Simulation summary

[optB86b-vdW] SeOBrCl3 (space group P1): magnetic moment = 0.0 μB/atom
[PBE against the same mixture] ThInNa3O5 (space group Cm), compare: mixture: PBE energy relative to the mixture of competing phases = 62 meV/atom
[PBEsol+DMFT at 600 K, paramagnetic] cobalt tellurite (CoTeO3) (space group Pnma): largest DMFT instantaneous on-site magnetic moment (z component) = 2.90 μ_B, largest long-lived local moment along one axis in paramagnetic DMFT = 2.9 μ_B, DMFT band gap in the paramagnetic phase = 3.7 eV
[r²SCAN+U fit to orders] Mg4Ni2SiO8 (space group I4/mmm), transition: Néel: molecular-field Néel point (fit to ordered spin states) = 417 K, Curie-Weiss temperature from energy mapping = -496 K, magnon bandwidth W from a fit to the energies of magnetic configurations = 112 meV, magnon speed from a fit to the energies of magnetic configurations = 43.2 km s⁻¹
[r²SCAN+U] UPaTl2O6 (space group Fm-3m): volumetric mass density = 9.79 g/cm3, energy relative to the most stable decomposition products = 0 meV/atom
[r²SCAN] europium(II) sulfate (EuSO4) (space group Pnma): volumetric mass density = 5.36 g/cm3, energy relative to the most stable decomposition products = -74 meV/atom, atomization energy per atom = 5.10 eV per atom [observed: density = 5.409 g/cm³ (BaSO4 type, X-ray diffraction)]
[r²SCAN+rVV10] Rb3AsSe4 (space group Pnma): shear modulus G = 9 GPa, Young modulus = 23 GPa
[r²SCAN] NiBaP2 (space group Cmcm): calculated direct gap E_g^dir = 0.60 eV
[PBE] Li5OBr3 (space group Imm2): magnetic moment = 0.0 μB/atom
[r²SCAN+U] FeLiCs2F6 (space group Pnnm) (remark: the magnetic order is undecided): largest site-resolved magnetic moment = 4.06 μ_B, magnetisation μ_0M = 0.00 T, energetic preference for ferromagnetism over the lowest-lying alternative ordering = 0.0 meV per magnetic atom
[r²SCAN] ice XI (water): volumetric mass density = 0.99 g/cm3, energy relative to the most stable decomposition products = -351 meV/atom, atomization energy per atom = 3.54 eV per atom [observed: density = 0.92 g/cm³ (ice XI (orthorhombic)); H2O (ice, P63/mmc): cohesive energy = 977.22 kJ/mol (270 K, enthalpy of atomisation from thermochemical data)]
[a learned potential, harmonic, on a structure that the potential relaxed and DFT didn't] cesium germanium chloride (CsGeCl3) (space group Ama2): lowest zone-center optical phonon frequency (MLIP, imaginary shown as negative) = -10 cm^-1, highest Γ-point phonon frequency without LO-TO splitting (machine-learning potential) = 334 cm^-1, phonon ω_min over cell-doubling q (ML potential, < 0 if imaginary) = -14 cm^-1, wavenumber of the largest imaginary mode from a machine-learned force field (written as negative, 0 if absent) = -14 cm^-1, upper limit of the phonon spectrum predicted by an ML potential = 345 cm^-1 [observed: CsGeCl3 (R3m): highest zone-centre phonon = 237 cm⁻¹ (powder, unpolarised Raman)]
[r²SCANh] sodium cuprate(III) (NaCuO2) (space group C2/m): calculated direct gap E_g^dir = 2.44 eV, volumetric mass density = 4.38 g/cm3, energy relative to the most stable decomposition products = -76 meV/atom
[r²SCAN+rVV10] BiPoF (space group P3m1): energy of exfoliation = 23.6 meV Å⁻²
[HSE06] tetragonal TlInTe2 (space group I4/mcm): calculated direct gap E_g^dir = 1.21 eV, volumetric mass density = 7.01 g/cm3, energy relative to the most stable decomposition products = -72 meV/atom
[r²SCAN] AlIr2Lu (space group Fm-3m): formation enthalpy = -0.9 eV per atom
[r²SCAN+U+rVV10] Na3Mn2AuO6 (space group P-1): largest site-resolved magnetic moment = 3.29 μ_B, magnetisation μ_0M = 0.00 T, energetic preference for ferromagnetism over the lowest-lying alternative ordering = -27.8 meV per magnetic atom
[r²SCAN] InCdAcO4 (space group Pnma): formation enthalpy = -2.3 eV per atom
[PBE] ZrTaSi (space group Pnma): volumetric mass density = 9.21 g/cm3, atomization energy per atom = 7.03 eV per atom, D(E_F) = 0.62 per eV per atom
[r²SCAN] Co2Nb2TaZr (space group Fmm2): incompressibility = 190 GPa
[r²SCAN+rVV10] Hf3TeSe2S3 (space group Cmc21): magnetic moment = 0.0 μB/atom
[r²SCAN] RhCoSrSi2 (space group P4/nmm), non-spin-polarized: volumetric mass density = 5.85 g/cm3, atomization energy per atom = 4.96 eV per atom, D(E_F) = 0.43 per eV per atom
[r²SCAN] Mn8Ir2Pt7Ga2 (space group I4mm): largest site-resolved magnetic moment = 4.05 μ_B, energetic preference for ferromagnetism over the lowest-lying alternative ordering = -134.3 meV per magnetic atom
[vdW-DF-cx] MgHfO3 (space group R3c): volumetric mass density = 7.30 g/cm3, energy relative to the most stable decomposition products = 40 meV/atom
[PBE] Cu3Cs4F8 (space group I4/mmm): formation enthalpy = -2.1 eV per atom
[r²SCAN+U+rVV10] Fe2F5 (space group C2/c): V/N = 12 Å³/atom
[a study of an altermagnet's splitting in HSE06 (with r²SCAN+U's k-mesh correction)] Ni4Mg2GeO8 (space group I4/mmm): average altermagnetic spin splitting (HSE06) = 0.053 eV
[r²SCAN] Ir2RhB3 (space group P63/mmc): shear modulus G = 123 GPa, Young modulus = 327 GPa
[HSE06] ScNaI4 (space group Cmcm): calculated bandgap energy = 3.9 eV
[PBE] beta-iron monoboride: formation enthalpy = -0.4 eV per atom [observed: formation enthalpy = -71.2 kJ/mol, or -0.369 eV/atom (orthorhombic)]
[GW (G₀W₀@r²SCAN)] CsYS2 (space group R-3m): calculated bandgap energy = 3.8 eV
[r²SCAN] AgSrNaC4 (space group Cmcm): calculated bandgap energy = 2.3 eV